Calculated properties

RbSiF$_5$ [#155] by r2SCAN => low-frequency dielectric constant 4.3
K$_2$CaH$_4$ [#139] by r²SCAN+rVV10 => V/N 19.2 Å³ per atom
InSbO4 [P2/c] by r2SCAN => ρ 6.89 g cm⁻³, cohesive energy per atom 4.43 eV atom⁻¹ [experiment: InSbO4 (tetragonal, P42/mnm): density = 6.89 g/cm³ (calculated from lattice parameters)]
TaTc$_3$C [#221] by anisotropic Eliashberg theory in PBEsol => T$_c$ obtained by solving the anisotropic Eliashberg equations 3.0 K
Li3Au2Ga3 [P-4m2] by PBEsol => formation energy per atom -0.46 eV atom⁻¹
In2SeS [Pmma] by r²SCAN+rVV10 => total magnetic moment per atom 0.00 μB per atom
LuMgPd$_2$ [#225] by PBEsol => formation energy per atom -0.81 eV atom⁻¹
1T-zirconium disulphide by r²SCAN+D4 => V/N 23.2 Å³ per atom
LaSbTe [#129] by HSE06 with spin-orbit coupling => HSE06+SOC band gap 0.00 eV, topological gap (HSE06) 0.00 eV
PtSbS [#31] by r2SCAN => theoretical electronic band gap 0.00 eV [experiment: PtSbS (P213): band gap = 0 eV (a metal, no gap)]
cubic ZnIn2S4 [Fd-3m] by r2SCAN => V/N 21.5 Å³ per atom [experiment: volume = 21.21 Å³/atom (diffraction)]
Cs$_2$NaGaF$_6$ [#225] by r2SCAN => formation energy per atom -3.07 eV atom⁻¹
RaHfSeS2 [I4/mcm] by r²SCAN+rVV10 => min ω$_{opt}$(Γ) 47 cm-1, top of the phonon spectrum at Γ with the LO–TO correction applied 407 cm-1, average frequency of the IR-active modes 79 cm-1
Pb$_2$GaNbO$_6$ [#38], start: r²SCAN by GW (G0W0 from r²SCAN) => theoretical electronic band gap 3.70 eV
thortveitite (scandium pyrosilicate) by r2SCAN => ρ 3.39 g cm⁻³, energy above the lowest-energy combination of other phases -31 meV per atom, cohesive energy per atom 6.83 eV atom⁻¹ [experiment: density = 3.3 g/cm³ (thortveitite)]
ZnPO$_3$I [#4] by r²SCAN+rVV10 => maximum phonon frequency ω$_{max}$ at the Gamma point (no NAC) 1230 cm-1, Raman shift of the strongest line from 120 to 400 cm⁻¹ 185 cm-1, scattering efficiency S of the strongest band at Raman shifts from 120 to 400 cm⁻¹ 91.3 10⁻⁹ per cm and steradian, Raman efficiency summed over all non-longitudinal modes between 120 and 400 cm⁻¹ 147.8 10⁻⁹ per cm and steradian, area of the dominant Raman band in the 120–400 cm⁻¹ window normalised to the whole-spectrum area 29 %
zinc phosphorus triselenide [#162] by r²SCAN+rVV10 => theoretical electronic band gap 1.51 eV
Ra$_2$SrBr$_6$ [#71] by r²SCAN+rVV10 => formation energy per atom -2.45 eV atom⁻¹
Ra$_5$Cu$_2$As$_2$F$_6$ [#166] by PBEsol => total magnetic moment per atom 0.00 μB per atom
NaPd3H [Pm-3m] by PBE => ρ 8.42 g cm⁻³, energy above the lowest-energy combination of other phases 43 meV per atom, cohesive energy per atom 3.01 eV atom⁻¹, DOS at the Fermi level 0.78 per eV per atom
Cu3Au-type Pt$_3$Cd by r2SCAN => ρ 18.05 g cm⁻³, energy above the lowest-energy combination of other phases -8 meV per atom, cohesive energy per atom 4.77 eV atom⁻¹, DOS at the Fermi level 0.99 per eV per atom
calcite-type InBO3 [R-3c] by r2SCAN => effective electron mass m$_n$* in the direction of lowest mass 0.39 mₑ, electron effective mass in the heaviest direction 0.64 mₑ, m*$_{DOS}$,e 0.45 mₑ, vertical energy gap from the conduction band edge to the next band up 3.54 eV, minimum CB to CB+1 separation ΔE$_{min}$ around the CBM 3.37 eV, m$_h$* along the lightest direction 1.41 mₑ
LiCuIn$_2$S$_4$ [#82] by perturbation theory (r²SCAN) => AMSET input high-frequency relative permittivity 6.3
Cs$_4$Na$_3$Ac$_7$O$_{14}$ [#160], start: r²SCAN by G0W0 from r²SCAN => minimum direct gap from r²SCAN-based G₀W₀ 4.93 eV, r2SCAN-based G0W0 direct–fundamental gap difference 0.00 eV
Mg2AsI [R-3m] by r2SCAN => hole density-of-states effective mass 3.113 mₑ, splitting between the top two valence bands at the VBM 0.00 eV
caesium arsenate [#121], gap: HSE06, wavelength: 589, thickness: 500 by an independent-particle absorption spectrum (r²SCAN, shifted to HSE06's gap) => theoretical offset of the absorption edge above E$_g$ 0.95 eV, polarization anisotropy of the absorption onset 0.08 eV, linear absorption coefficient at a wavelength of 589 nm 0.00 per μm, theoretical maximum solar cell efficiency for a film 500 nm thick 0.0 %, refractive index at 589 nm 1.68, refractive-index anisotropy at 589 nm 0.004
Na$_2$NbVN$_4$ [#7] by r2SCAN => V/N 14.5 Å³ per atom
TlZnCrO$_4$(OH) [#62] by r2SCAN => r2SCAN high-frequency relative permittivity 5.07
Mg$_2$NiGeO$_5$ [#8] by r2SCAN => ρ 4.86 g cm⁻³, energy above the lowest-energy combination of other phases 151 meV per atom, cohesive energy per atom 5.01 eV atom⁻¹
HgInTeCl3 [P21/m] by r²SCAN+rVV10 => low-frequency dielectric constant 9.4
Hg5Sn2F12 [P-1] by HSE06 => theoretical minimum direct band gap 2.86 eV
Li$_2$TaP$_2$ [#164] by PBEsol, harmonic => PBEsol frequency of the lowest zone-center optical mode (imaginary given as negative) 182 cm-1, ω$_{max}$(Γ) (PBEsol, no NAC) 470 cm-1, lowest cell-doubling zone-boundary phonon frequency from PBEsol (imaginary frequencies given as negative) 53 cm-1, PBEsol frequency of the most unstable phonon mode (negative, or 0 if no mode is unstable) 0 cm-1, maximum phonon frequency (PBEsol) 499 cm-1, average phonon frequency (PBEsol) 286 cm-1